{"compound": "ordered NiGe0.5Si0.5", "space_group": "P4/nmm", "system": "ε_biax = +3% in the (001) plane", "method": "TASK", "computed E_gap [eV]": 0.00}
{"compound": "In4Al3Sb4As3", "space_group": "Imm2", "method": "DFT-HSE06", "computed E_gap [eV]": 0.80}
{"compound": "ordered GaP0.25As0.25Sb0.5", "space_group": "Amm2", "method": "TM", "remark": "doubtful: the cell isn't fully relaxed", "computed E_gap [eV]": 0.18}
{"compound": "Ga2AlN2Sb", "space_group": "Imm2", "system": "cell parameters taken from Ga2AlN2As", "method": "DFT-PBEsol", "computed E_gap [eV]": 0.00}
{"compound": "copper zinc gallium telluride (Cu2ZnGaTe4)", "space_group": "C2", "method": "r2SCAN+SOC", "computed E_gap [eV]": 0.00}
{"compound": "famatinite-type In0.75Ga0.25As", "space_group": "I-42m", "method": "r2SCAN0", "computed E_gap [eV]": 1.33, "measured": "In0.75Ga0.25As (alloy, F-43m): band gap 0.57 eV (12 K, band-to-band photoluminescence peak)"}
{"compound": "gallium bromide (GaBr2)", "space_group": "C2/m", "system": "pressurized to 1.5 GPa", "method": "DFT (LDA)", "computed E_gap [eV]": 2.08}
{"compound": "TaCo5", "space_group": "P-62m", "method": "MS-B86bl", "computed E_gap [eV]": 0.00}
{"compound": "In2Al4P3Bi3", "space_group": "P3m1", "method": "DFT-PBEsol", "computed E_gap [eV]": 0.00}
{"compound": "ordered Hg0.2Zn0.8S0.6Se0.4", "space_group": "Imm2", "method": "DFT-HSE06", "computed E_gap [eV]": 1.84}
{"compound": "ordered MgSn0.75Ge0.25As2", "space_group": "P1", "system": "+1% strain applied along the [001] axis", "method": "LC-ωPBE", "computed E_gap [eV]": 5.80}
{"compound": "Ca2YSbO6", "space_group": "Fm-3m", "method": "DFT-HSE06", "computed E_gap [eV]": 5.03}
{"compound": "Mo3Se2S2", "space_group": "C2/m", "method": "SCAN+rVV10", "computed E_gap [eV]": 0.00}
{"compound": "L10 TiAl", "system": "-1% strain applied along the [001] axis", "method": "LDA (VWN)", "computed E_gap [eV]": 0.00, "measured": "unstrained TiAl (phase not stated): band gap 0 eV (metallic, no gap)"}
{"compound": "LuAsO4", "space_group": "I41/amd", "method": "DFT-PBEsol", "computed E_gap [eV]": 3.61}
{"compound": "ordered CaNbSn0.5Ge0.5", "space_group": "Cmcm", "system": "+1% [010] uniaxial strain, lateral dimensions fixed", "method": "DFT-r2SCAN", "computed E_gap [eV]": 0.00}